With r2SCAN, we obtain for C4Si2TaW (P3m1, no. 156) ((0001)-plane biaxial strain: -0.8%) a volume of 11.8 Å³ per atom.
With PBE, we obtain for Ni3Pt (R-3m, no. 166) (FM state) a D(E) averaged from about 0.4 eV below to about 0.4 eV above EF of 1.439 states/eV per atom, a spin polarization P close to the Fermi level of -63.44 % and a largest single-site spin moment (m_max) of 0.765 μB.
With rev-vdW-DF2, we obtain for Mo4SSe7 (P3m1) (+2% biaxial strain in the (0001) plane) a hole effective mass mh* harmonically averaged over directions of 0.986 m_0, a ΔE vs. the undeformed cell of 10.25 meV/atom and a mean in-plane normal stress in the tension-positive convention of 4.091 GPa.
Calculations on CeHf (R-3m) with LDA yield a calculated band gap of 0.00 eV.
Calculations on PbZnS2 (P3m1) with PBEsol yield a hole effective mass mh* harmonically averaged over directions of 0.556 m_0.
When unstrained BCo (Pnma) is measured, the band gap is 0 eV (a metal, no gap). With PBE, we obtain for BCo (Pnma, no. 62) (+1.2% uniaxial deformation along [010]) a calculated band gap of 0.00 eV.
With PBE, we obtain for Re3C (Cmcm) (at 6 GPa) a volume of 12.3 Å³ per atom.
In experiments on AgBiCl2S (Cmcm), the volume is 24.02 Å³/atom (diffraction). Calculations on AgBiCl2S (Cmcm, no. 63) with r2SCAN+D3(BJ) yield a volume of 23.7 Å³ per atom.